Simulation summary

Crystal	Space group	Case	Method	Remark	Result	observed
AgAl	Cmmm	at p = 5 GPa	r2SCAN	-	calculated band gap 0.00 eV	-
AlTaO$_4$	I4$_1$md	-	WC	doubtful: it includes the strain energy of another functional's geometry	formation energy -2.94 eV per atom	-
YBaCuFeO$_5$	P4mm	-1% biaxial strain parallel to (001)	PBE	-	volume 13.1 Å³ per atom	-
GaAlPAs	Pmm2	-	HSE03	-	calculated smallest direct gap 1.965 eV	-
Mo5Si3	I4/mcm	on the lattice of Ta5Si3	PBE	-	calculated band gap 0.00 eV	unstrained Mo5Si3 (I4/mcm): band gap = 0 eV (metallic, no gap)
Sr3Hf2SnO9	P4/mmm	-	r2SCAN	-	electron effective mass 0.44 electron masses	-
K$_3$MnPb$_4$	Pmmn	-	PBE	-	magnetic moment 0.53 μB per atom	-
Rb2WBr6	Fm-3m	-	PET-OMat-S (machine-learned potential)	-	volume 35.2 Å³ per atom	volume = 32.06 Å³/atom (diffraction)
SrZrO3	R3m	-	HSE06	-	calculated smallest direct gap 5.452 eV	-
Cu$_2$ZnSnS$_4$	I$\bar{4}$	+3.38% [100]/[001] shear strain	PBE	-	mean distance to the nearest neighbour 2.341 Å; shortest distance from Sn to its first shell of neighbours 2.462 Å; longest distance from Sn to its first shell of neighbours 2.480 Å	-
EuZrS$_3$	Pnma	-	PBE+U	-	volume 23.6 Å³ per atom	volume = 22.28 Å³/atom (296 K, diffraction)
ordered PbSi$_{0.5}$Ge$_{1.5}$	P3m1	using the Sn$_2$SiGe$_3$ cell parameters	r2SCAN	-	density of states within about 0.4 eV of the Fermi level 0.248 states/eV per atom	-
Bi2O2Se	I4/mmm	-2.4% uniaxial strain along [001]	MS2	-	volume 18.1 Å³ per atom	unstrained Bi2O2Se (I4/mmm): volume = 18.49 Å³/atom (diffraction)
C15 TiCo2	Fd-3m	-	EAM (force field)	-	volume 13.1 Å³ per atom	volume = 12.55 Å³/atom (diffraction)
Sc$_2$MnO$_3$S	P$\bar{6}$m2	-	PET-OMat-S (machine-learned potential)	doubtful: it relaxed to a cell whose proportions differ from the given one's by over 8%	lowest optical phonon at the zone centre (negative if imaginary) 11.95 cm⁻¹	-
inverse Heusler Mn$_2$CoAl	-	+0.8% biaxial strain parallel to (001)	PBEsol	doubtful	lowest optical phonon at the zone centre (negative if imaginary) 251.9 cm⁻¹	-
Fe2IrGa	Fm-3m	-	PBEsol	-	density 12.32 g/cm³; mean distance to the nearest neighbour 2.538 Å; lattice constant a 5.861 Å; mean distance from the Ir site to its 8 nearest neighbours 2.538 Å	-
NaSbF$_6$	Fm$\bar{3}$m	uniaxial [110] strain of +1.6%	PBEsol	-	volume 18.8 Å³ per atom	unstrained NaSbF6 (Fm-3m): volume = 17.13 Å³/atom (diffraction)
vacancy-ordered double perovskite K$_2$TiCl$_6$	-	-	MACE-MPA-0 (machine-learned potential)	-	volume 28.9 Å³ per atom	volume = 26.08 Å³/atom (diffraction)
Hf4Se3S3Te2	-	sheet, on the lattice of Pt4Se3S3Te2	PBE+D3(BJ)	-	mean distance to the nearest neighbour 2.630 Å; height between the outermost atoms 9.579 Å; mean distance from the Hf site to its 6 nearest neighbours 2.679 Å	-
RuPdNi$_2$Ge$_4$	Pm	-	PBEsol	-	formation energy -0.38 eV per atom	-
Co$_2$ZrSi$_6$	P$\bar{3}$m1	-	PBEsol	-	density of states within about 0.2 eV of the Fermi level 0.308 states/eV per atom	-
Cs$_2$HfVBr$_6$	P$\bar{3}$m1	-	RPBE	-	calculated band gap 0.00 eV	-
InZnAs	F-43m	on the lattice of LiZnAs	PBEsol	-	mean distance to the nearest neighbour 2.547 Å; mean distance from the In site to its 4 nearest neighbours 2.547 Å	-